Computed values

1. CSi₃ [P3m1], (112̄0) face, t_film = 8.5 Å: LDA density of electronic states g(E) within roughly 0.2 eV on either side of the Fermi level 0.156 states/eV per atom
2. wurtzite CdS [P63mc], (11-20) surface, 8.3 Å film: HSE06@PBE calculated band gap 2.80 eV; vs experiment: bulk CdS (wurtzite, P63mc): band gap = 2.5 eV (bulk)
3. GeBiSbTe₄ [R3m]: r²SCAN+rVV10 electron band mass 0.11 m_0
4. TiTa₂C₃ [Immm], (001) face, t_film = 4.7 Å: PBE γ_surf 3.82 J/m²
5. PtPBr [P3m1], neutral antisite Br on the Pt sublattice, 27 atoms per supercell, pure elements as reference: r2SCAN (remark: doubtful: it includes the strain energy of another functional's geometry) formation enthalpy 1.62 eV
6. ordered Ba₀.₅Ca₀.₅WO₄ [I4̄]: PBEsol heat of formation -2.67 eV/atom
7. brucite-type H₂MnO₂: LDA+U (remark: not the ground state) largest atomic spin magnetic moment 4.644 μB; vs experiment: ordered moment = 4.95 μB (for Mn, at a low temperature)
8. Al₂ScGa₃N₆ [P31m]: PBE mean electronic dielectric constant ε_∞ 5.662, isotropically averaged refractive index n(λ → ∞) 2.380